First-principles data

At the HSE06 level, Ta3IrRh2(101) (P4/mmm) (film 11.0 angstroms in thickness) (remark: doubtful: it includes the strain energy of another functional's geometry) shows a surface energy of 2.80 J/m².
At the r²SCAN level, Zn_Sn (site 1 of 2) in Mn2FeSn3 (Cmmm) (1 in every 18 substituted) shows a unit-cell parameter a of 5.502 Å, a lattice parameter b of 9.235 Å, a unit-cell edge length c of 4.565 Å, an average of the 6 shortest interatomic distances from the doping site of 2.668 Å and a lattice volume change on a per-atom basis of -0.685 %.
At the r²SCAN level, Pt_Co in MnCo2Sn (Fm-3m) (1 in every 16 substituted) (remark: doubtful) shows a net spin magnetisation per cell of 42.12 μB.
According to r²SCAN, Y6RhZn5(010) (Cmmm) (film 22.2 angstroms in thickness) has a mean NN distance of 2.990 Å, a film thickness measured between the outermost atomic centers of 19.94 Å and a shortest interatomic distance of 2.857 Å.
According to HSE06, neutral Pt_Cu in HfPt6Cu (P4/mmm) (supercell size: 32 atoms) has a density of states within about 0.4 eV of the Fermi energy of 0.621 states/eV per atom.
Measurements on bulk CePd2Si2 (I4/mmm) find a band gap of 0 eV (a metal, no gap). At the PBEsol+SOC level, CePd2Si2(100) (I4/mmm) (film 6.2 angstroms in thickness) shows a computed electronic band gap of 0.00 eV.
According to PBEsol, Cr2GaN(11-20) (R3m) (film 8.5 angstroms in thickness) (remark: doubtful) has a mean NN distance of 2.046 Å, a film thickness measured between the outermost atomic centers of 7.255 Å and a shortest interatomic distance of 1.816 Å.
In the lab, undoped Sb2Se3 (orthorhombic, Pnma) shows a band gap of 1.2 eV (0 K, approximate). At the HSE06 level, Ti_Sb (3-fold site) in orthorhombic Sb2Se3 (Pnma) (1 in every 16 substituted) shows a computed widest DOS gap near the Fermi level EF of 1.272 eV, a computed HOMO-LUMO gap of 1.272 eV, a net spin magnetisation per cell of 1 μB and a largest local magnetic moment (spin contribution) of 0.892 μB.
According to LDA, LiLuTe2 (R-3m) has a harmonic mean of the directional hole effective masses of 0.335 mₑ.
At the N12 level, Mg2FeCu7In2 (Pm) (large pair separation) (remark: doubtful: it includes the strain energy of another functional's geometry) shows an energy change ΔE on forming the pair from isolated defects of 0.126 eV.
At the r2SCAN+D3(BJ) level, MgScCu2(110) (Fm-3m) (film 8.9 angstroms in thickness) shows a workfunction of 3.64 eV.
At the r²SCAN level, La2PdAu3Ge4 (P4mm) shows a unit-cell parameter a of 4.465 Å and a unit-cell edge length c of 10.34 Å.
According to r²SCAN, a (101) film of Pt4Au (approx. thickness: 10 Å, orientation: {531} (parent cubic basis), substitution: Cu for outermost Pt) has a density of states within about 0.2 eV of the Fermi energy of 1.075 states/eV per atom.
According to HSE06, Al2V2O7 (C2/c) has a computed HOMO-LUMO gap of 2.377 eV and a largest local magnetic moment (spin contribution) of 0.819 μB.
According to PBEsol, the (10-10) surface of PbAl2ZrO6 (P-3m1) (6.0 Å film) has an electron affinity of 3.23 eV.
At the PBEsol level, neutral V_Zn (site 1 of 3) in MgZn7S8 (P3m1) (vs. pure elements, 32 atoms/cell) shows a defect formation enthalpy ΔHf of 4.17 eV.